Simulation summary

Hg₃SeTe₂ [I-4m2], uniaxially strained by -1.5% along [100]
functional: Stillinger-Weber (force field)
remark: without LO-TO splitting
highest optical phonon frequency at Γ: 204 1/cm

Al₄NAs₂Sb [I-42m], at 0.5 gigapascals
functional: DFT (PBEsol)
remark: without LO-TO splitting
highest optical phonon frequency at Γ: 591 1/cm

Hf2ZnN [P63/mmc], at 4.5 GPa
functional: DFT (PBEsol)
remark: without LO-TO splitting
highest optical phonon frequency at Γ: 574 1/cm

1T-niobium diselenide
functional: optPBE-vdW
remark: without LO-TO splitting
highest optical phonon frequency at Γ: 295 1/cm

FeRh₂In [P4/mmm]
functional: r2SCAN meta-GGA
remark: without LO-TO splitting
highest optical phonon frequency at Γ: 248 1/cm

Sn₄Si₃C [P3m1], biaxially strained by +0.75% in the (0001) plane
functional: DFT (PBEsol)
remark: without LO-TO splitting
highest optical phonon frequency at Γ: 532 1/cm

Ca₂BiInS₅ [Cmc2₁]
functional: PET-MAD-S 1.6 (machine-learned potential)
remark: without LO-TO splitting
highest optical phonon frequency at Γ: 372 1/cm

CdAlAsSe [R3m]
functional: r2SCAN meta-GGA
remark: without LO-TO splitting
highest optical phonon frequency at Γ: 345 1/cm

cubic BaFeO₃ [Pm-3m], ε_biax = +2.4% in the (111) plane, all other strains zero
functional: r2SCAN meta-GGA
remark: without LO-TO splitting
highest optical phonon frequency at Γ: 425 1/cm

Y₂NiMg [P4/mmm]
functional: DFT-LDA
remark: without LO-TO splitting
highest optical phonon frequency at Γ: 223 1/cm

TaNiCo₄ [F-43m]
functional: r2SCAN meta-GGA
remark: without LO-TO splitting
highest optical phonon frequency at Γ: 394 1/cm

AgLiHgSiTe₄ [I-4]
functional: r2SCAN meta-GGA
remark: without LO-TO splitting
highest optical phonon frequency at Γ: 360 1/cm

B₄P₂AsSb [P-4m2]
functional: HISS
remark: without LO-TO splitting
highest optical phonon frequency at Γ: 798 1/cm

HfNi₅ [Cmmm], ε_biax = +3% in the (100) plane, all other strains zero
functional: r2SCAN meta-GGA
remark: without LO-TO splitting
highest optical phonon frequency at Γ: 234 1/cm

LuYO₄ [Cm]
functional: PET-OMat-S+D3(BJ) (machine-learned potential)
remark: without LO-TO splitting
highest optical phonon frequency at Γ: 878 1/cm

4H-silicon carbide [P6₃mc], [0001]–[1-100] shear strain: +4.5%
functional: PET-OMat-S (machine-learned potential)
remark: without LO-TO splitting
highest optical phonon frequency at Γ: 901 1/cm
lab value: unstrained SiC (3-layer polytype, F-43m): highest zone-centre phonon = 795 cm⁻¹ (Raman)

InGa₃P₄ [R3m], at the lattice parameters of InGa₃As₄
functional: PET-OMat-S (machine-learned potential)
remark: without LO-TO splitting
highest optical phonon frequency at Γ: 314 1/cm

LaTeCl [Pnma]
functional: r2SCAN meta-GGA
remark: without LO-TO splitting
highest optical phonon frequency at Γ: 198 1/cm

NiAs-type IrSn, biaxially strained by +1.5% in the (11-20) plane
functional: DFT (PBEsol)
remark: without LO-TO splitting
highest optical phonon frequency at Γ: 174 1/cm

AgBiF₄ [I4₁/amd], biaxially strained by +2.4% in the (001) plane
functional: DFT (PBEsol)
remark: without LO-TO splitting
highest optical phonon frequency at Γ: 406 1/cm

Al₂In₂N₂PAs [Pmm2]
functional: r2SCAN meta-GGA
remark: without LO-TO splitting
highest optical phonon frequency at Γ: 567 1/cm

MgHfPtZn [F-43m], biaxially strained by -1.5% in the (001) plane
functional: DFT (PBEsol)
remark: without LO-TO splitting
highest optical phonon frequency at Γ: 280 1/cm

InGa₃Al₂P₆ [Cm]
functional: PET-OMAD-S (machine-learned potential)
remark: without LO-TO splitting
highest optical phonon frequency at Γ: 432 1/cm

BaSr₅SSe₃Te₂ [Cm], uniaxially strained by -0.8% along [100]
functional: r2SCAN meta-GGA
remark: without LO-TO splitting
highest optical phonon frequency at Γ: 192 1/cm

Ti₂V₂C₃ [I4/mmm]
functional: DFT (PBEsol)
remark: without LO-TO splitting
highest optical phonon frequency at Γ: 723 1/cm

HfV₂In₄ [I4/mmm]
functional: PET-OMAD-S (machine-learned potential)
remark: without LO-TO splitting
highest optical phonon frequency at Γ: 258 1/cm

Ga₇N₂P₄As [R3m]
functional: DFT (PBEsol)
remark: without LO-TO splitting
highest optical phonon frequency at Γ: 590 1/cm

BeHgZnS₃ [Imm2], biaxially strained by -0.75% in the (100) plane
functional: r2SCAN meta-GGA
remark: without LO-TO splitting
highest optical phonon frequency at Γ: 543 1/cm

Rb₃AuC₄N₄ [R3c]
functional: r2SCAN meta-GGA
remark: without LO-TO splitting
highest optical phonon frequency at Γ: 2141 1/cm

Mg₂SnSe₄ [I-42m], at the lattice parameters of Mg₂GeSe₄
functional: DFT (PBEsol)
remark: without LO-TO splitting
highest optical phonon frequency at Γ: 287 1/cm

HfAuCuAl [F-43m]
functional: HSE06 hybrid DFT
remark: without LO-TO splitting
highest optical phonon frequency at Γ: 224 1/cm

LaCaNiCu [Amm2]
functional: PET-OMat-S (machine-learned potential)
remark: without LO-TO splitting
highest optical phonon frequency at Γ: 178 1/cm